First-principles data

Within a learned potential, quasi-harmonic to first order, on a structure that the potential relaxed and DFT didn't, Y₃MgRh₄ (space group #229) is found to have an α_c (300 K, MLIP) of 9.8 ×10⁻⁶ K⁻¹.
Within a learned potential, quasi-harmonic to first order, on a structure that the potential relaxed and DFT didn't, BaPd₁₂B₄ (space group #204) is found to have an α_c (300 K, MLIP) of 10.2 ×10⁻⁶ K⁻¹.
LaTe (space group #225) was studied in PET-OMat, quasi-harmonic to first order, on a structure that the potential relaxed and DFT didn't, where its α_c (300 K, MLIP) equals 12.6 ×10⁻⁶ K⁻¹. Experimentally, it has a linear thermal expansion coefficient of 18 10⁻⁶/K (293 to 573 K, X-ray).
Zr₅IrBi₃ (space group #193) was studied in a learned potential, quasi-harmonic to first order, on a structure that the potential relaxed and DFT didn't, where its α_c (300 K, MLIP) equals 10.6 ×10⁻⁶ K⁻¹.
Within a learned potential, quasi-harmonic to first order, on a structure that the potential relaxed and DFT didn't, La₄Te₃ (space group #220) is found to have an α_c (300 K, MLIP) of 10.8 ×10⁻⁶ K⁻¹.
Within a learned potential, quasi-harmonic to first order, on a structure that the potential relaxed and DFT didn't, Mn₃BN (space group #63) is found to have an α_c (300 K, MLIP) of 8.4 ×10⁻⁶ K⁻¹.
NaFeB4 (space group Pbam) was studied in a learned potential, quasi-harmonic to first order, on a structure that the potential relaxed and DFT didn't, where its α_c (300 K, MLIP) equals 8.7 ×10⁻⁶ K⁻¹.
Within a learned potential, quasi-harmonic to first order, on a structure that the potential relaxed and DFT didn't, scheelite-type HoCrO₄ is found to have an α_c (300 K, MLIP) of 10.0 ×10⁻⁶ K⁻¹.
Within a learned potential, quasi-harmonic to first order, on a structure that the potential relaxed and DFT didn't, MgPd₆BBi (space group #131) is found to have an α_c (300 K, MLIP) of 15.2 ×10⁻⁶ K⁻¹.
ZnGeAs₂ (space group #122) was studied in a learned potential, quasi-harmonic to first order, on a structure that the potential relaxed and DFT didn't, where its α_c (300 K, MLIP) equals 4.8 ×10⁻⁶ K⁻¹.
Within a learned potential, quasi-harmonic to first order, on a structure that the potential relaxed and DFT didn't, CaLaON (space group #216) is found to have an α_c (300 K, MLIP) of 10.9 ×10⁻⁶ K⁻¹.
Y₃Tc (space group #62) was studied in a learned potential, quasi-harmonic to first order, on a structure that the potential relaxed and DFT didn't, where its α_c (300 K, MLIP) equals -1.5 ×10⁻⁶ K⁻¹.
LiVPO4 (space group P4122) was studied in a learned potential, quasi-harmonic to first order, on a structure that the potential relaxed and DFT didn't, where its α_c (300 K, MLIP) equals 11.3 ×10⁻⁶ K⁻¹.
Mn₄AlB₄ (space group #71) was studied in a learned potential, quasi-harmonic to first order, on a structure that the potential relaxed and DFT didn't, where its α_c (300 K, MLIP) equals 10.2 ×10⁻⁶ K⁻¹.
Within a learned potential, quasi-harmonic to first order, on a structure that the potential relaxed and DFT didn't, TiCuGa₂ (space group #123) is found to have an α_c (300 K, MLIP) of 11.9 ×10⁻⁶ K⁻¹.
Pd₃HgH (space group #221) was studied in PET-OMAD, quasi-harmonic to first order, on a structure that the potential relaxed and DFT didn't, where its α_c (300 K, MLIP) equals 15.5 ×10⁻⁶ K⁻¹.
Mg2ZrNi9B6 (space group C222) was studied in a learned potential, quasi-harmonic to first order, on a structure that the potential relaxed and DFT didn't, where its α_c (300 K, MLIP) equals 9.6 ×10⁻⁶ K⁻¹.
Within a learned potential, quasi-harmonic to first order, on a structure that the potential relaxed and DFT didn't, Cs2Mo3As3 (space group P-6m2) is found to have an α_c (300 K, MLIP) of 10.8 ×10⁻⁶ K⁻¹.
Within PET-OMat, quasi-harmonic to first order, on a structure that the potential relaxed and DFT didn't, La₃MgO (space group #221) is found to have an α_c (300 K, MLIP) of 12.2 ×10⁻⁶ K⁻¹.
Within a learned potential, quasi-harmonic to first order, on a structure that the potential relaxed and DFT didn't, HoMgIn (space group #189) is found to have an α_c (300 K, MLIP) of 10.9 ×10⁻⁶ K⁻¹.
Within a learned potential, quasi-harmonic to first order, on a structure that the potential relaxed and DFT didn't, TbNi₂Ge₂ (space group #129) is found to have an α_c (300 K, MLIP) of 0.3 ×10⁻⁶ K⁻¹.
Within a learned potential, quasi-harmonic to first order, on a structure that the potential relaxed and DFT didn't, Nd₂Ni₃As₄ (space group #21) is found to have an α_c (300 K, MLIP) of 14.1 ×10⁻⁶ K⁻¹.
Zr₅Ir₃C (space group #193) was studied in a learned potential, quasi-harmonic to first order, on a structure that the potential relaxed and DFT didn't, where its α_c (300 K, MLIP) equals 14.8 ×10⁻⁶ K⁻¹.
Within PET-MAD, quasi-harmonic to first order, on a structure that the potential relaxed and DFT didn't, LaTcSi3 (space group I4mm) is found to have an α_c (300 K, MLIP) of -13.2 ×10⁻⁶ K⁻¹.
Within a learned potential, quasi-harmonic to first order, on a structure that the potential relaxed and DFT didn't, Tb2RhSi3 (space group Fmmm) is found to have an α_c (300 K, MLIP) of 11.5 ×10⁻⁶ K⁻¹.
MgNiN (space group P-6m2) was studied in a learned potential, quasi-harmonic to first order, on a structure that the potential relaxed and DFT didn't, where its α_c (300 K, MLIP) equals 1.1 ×10⁻⁶ K⁻¹.
Within a learned potential, quasi-harmonic to first order, on a structure that the potential relaxed and DFT didn't, Ba4MgRh6Sb6 (space group Im-3m) is found to have an α_c (300 K, MLIP) of 12.3 ×10⁻⁶ K⁻¹.
Zr₃B₄C (space group #166) was studied in a learned potential, quasi-harmonic to first order, on a structure that the potential relaxed and DFT didn't, where its α_c (300 K, MLIP) equals 5.7 ×10⁻⁶ K⁻¹.
Within a learned potential, quasi-harmonic to first order, on a structure that the potential relaxed and DFT didn't, TcCdB₄ (space group #55) is found to have an α_c (300 K, MLIP) of 6.8 ×10⁻⁶ K⁻¹.
SrLaTc4Si4 (space group Cmmm) was studied in a learned potential, quasi-harmonic to first order, on a structure that the potential relaxed and DFT didn't, where its α_c (300 K, MLIP) equals -0.1 ×10⁻⁶ K⁻¹.
ε-FeO(OH) (space group #31) was studied in a learned potential, quasi-harmonic to first order, on a structure that the potential relaxed and DFT didn't, where its α_c (300 K, MLIP) equals 6.1 ×10⁻⁶ K⁻¹. In the lab, FeO(OH) (Pmn21) shows a linear thermal expansion coefficient of 8.67 10⁻⁶/K (300 K, synchrotron X-ray diffraction).
Pt₂AlSbO₈ (space group #44) was studied in a learned potential, quasi-harmonic to first order, on a structure that the potential relaxed and DFT didn't, where its α_c (300 K, MLIP) equals 2.5 ×10⁻⁶ K⁻¹.